* monoclinic Ba2GeSe4 (P21/m), P substitutional on Se (site 2 of 3), 1 in 16: optB88-vdW calculated energy separation between the highest filled and lowest empty states 0.514 eV
* tetragonal ScFeSi (I4/mmm), (100) face, 5.8 Å film: GGA-PBEsol total magnetic moment per atom 0.27 μB/atom
* tetragonal V7Co (I4/mmm), (100) face, 8.2 Å film: MACE-MPA-0 (machine-learned potential) surface energy 2.45 J/m2
* orthorhombic Sn2SSe3 (Pmn21): rev-vdW-DF2 (remark: doubtful) electron effective mass 0.27 mₑ
* monoclinic CoNi2Cu5 (Pm), neutral missing Ni atom (next to 1 Co, 7 Cu and 4 Ni), 32-atom cell: HSEsol density of electronic states g(E) within roughly 0.4 eV on either side of the Fermi level 0.256 states/eV per atom, spin polarization P close to the Fermi level -16.06 %, net spin magnetic moment per cell 13.74 μ_B, maximum site-projected spin moment 2.218 μ_B
* NbV2Mo (P4/mmm), (110) surface, 8.7 Å film: optB88-vdW work function 4.86 eV
* monoclinic SrCa5Ag6 (P2/m), neutral missing Ca atom (site 1 of 3), 24-atom cell: r²SCAN average displacement of first-nearest-neighbor atoms away from the defect site 0.568 Å, maximum change in position of a host atom 1.274 Å
* monoclinic Rh2Co3Ni (C2/m): GGA-PBEsol density of electronic states g(E) within roughly 0.4 eV on either side of the Fermi level 1.367 states/eV per atom, spin polarization P close to the Fermi level -20.82 %, shear modulus (VRH average) 120.8 GPa, isotropic Young's modulus in the Voigt–Reuss–Hill (VRH) scheme 309.9 GPa, maximum site-projected spin moment 1.816 μ_B, Poisson's ratio (Hill) 0.283
* triclinic SiO2 (silicon(IV) oxide) (P1), Nb substitutional on Si (site 2 of 4), 12.5% Nb: HSE (remark: doubtful: differences from other cells or methods may come from unequal k-meshes, smearings or other settings) maximum site-projected spin moment 0.479 μ_B
* monoclinic In2AlBSb4 (Cm), (010) face, 4.3 Å film: HSE calculated band gap 1.66 eV
* cubic MgZrAuAg (F-43m), neutral missing Zr atom, 32-atom cell, from the pure elements: rSCAN (remark: doubtful: it includes the strain energy of another functional's geometry) ΔEf 1.63 eV
* tetragonal RuAl2 (I4/mmm), (001) face, 12.6 Å film: HSE calculated band gap 0.00 eV; vs measured: bulk RuAl2 (Fddd): band gap = 0.3 eV (polycrystal, 95% dense, Arrhenius fit of resistivity above 500 K)
* cubic Sr2TiTaO6 (Fm-3m), neutral Sr on the Ti site, 40-atom cell: r²SCAN average displacement of first-nearest-neighbor atoms away from the defect site 0.150 Å, maximum change in position of a host atom 0.150 Å
* tetragonal AgCd2AlS4 (I-42m), Sn substitutional on Al, 1 in 4: SevenNet-0 (machine-learned potential) substitutional energy 1.95 eV
* monoclinic Sr2IrAuIn4 (Pm): r²SCAN+SOC calculated band gap 0.00 eV
* tetragonal Cu4As (I4/m): PET-MAD-S 1.6 (machine-learned potential) elastic stiffness coefficient c44 35.72 GPa, Poisson's ratio (Hill) 0.379, isotropic aggregate VP 4.270 km/s, polycrystalline transverse sound velocity 1.888 km/s, Debye temperature from elastic constants 273.6 K